DFT results

Au2CuInSn4 (Pmn21), at 0.5 GPa | rSCAN | theoretical bandgap 0.00 eV
LaSe (Fm-3m), on the lattice of LaS | GGA-PBEsol (remark: without LO-TO splitting) | highest optical phonon frequency at Γ 225 cm^-1
Hg1 S6 Sn1 Zn4 (No. 164) | PET-OMat-S (machine-learned potential) | minimum optical phonon frequency ω_min at the Γ point (imaginary modes negative) -76.26 cm^-1
GaAlP2 (P-4m2), +1% biaxial strain in the (001) plane | revPBE (remark: doubtful) | effective mass of electrons 0.29 mₑ
Au2GaBSi2 (P-6m2) | GGA-PBEsol | V/N 15.8 Å³ per atom
tetragonal LaC2 | SevenNet-0 (machine-learned potential) | minimum optical phonon frequency ω_min at the Γ point (imaginary modes negative) 184.6 cm^-1
Ge1 O3 Si1 (No. 148) | DFT-LDA | theoretical bandgap 2.64 eV
HfTiO4 (I-4m2), -1% uniaxial strain along [001] | GGA-PBEsol (remark: without LO-TO splitting) | highest optical phonon frequency at Γ 679 cm^-1
Mg1 S5 Zn4 (No. 160), +1.5% biaxial strain in the (0001) plane | GGA-PBEsol | effective mass of electrons 0.18 mₑ
α-MnSe (No. 225) | GGA-PBE (remark: not the ground state) | V/N 19.6 Å³ per atom [measured: volume = 20.66 Å³/atom (diffraction)]
C7 Si6 Sn1 (No. 160), -0.75% uniaxial strain along [0001] | GFN1-xTB (tight binding) | directionally averaged hole effective mass (harmonic mean) 3.639 mₑ
fluorite-type CoSi2 (Fm-3m), +1.5% biaxial strain in the (001) plane | GFN1-xTB (tight binding) | V/N 13.8 Å³ per atom [measured: unstrained CoSi2 (Fm-3m): volume = 12.87 Å³/atom (diffraction)]
Si4 Ta1 Ti1 (No. 22) | r²SCAN | theoretical bandgap 0.00 eV
6H-CdI2 (No. 164), -3% biaxial strain in the (0001) plane | PBE+D3(BJ) | elastic strain energy 11.01 meV atom⁻¹ | direction-averaged in-plane stress σ_ip (positive for tension) -1.723 GPa
C1 Si2 Sn1 (No. 160), at 2 GPa | rev-vdW-DF2 | V/N 16.5 Å³ per atom
MgSnO2 (Imma), -1.2% uniaxial strain along [010] | r2SCAN+D3(BJ) (remark: doubtful) | effective mass of electrons 0.85 mₑ